First-principles data

With PBE+rVV10L, we obtain for a two-dimensional (2D) nanosheet of 1T'-molybdenum ditelluride (2 layers) a work function Φ of 4.49 eV. In experiments on MoTe2 (1T' (monoclinic), P21/m), the work function is 4.5 eV (film, UPS). Calculations on the (11-20) surface of TaNbN2 (P-6m2) (7.4 Å film) with DFT-PBEsol yield a work function Φ of 4.10 eV.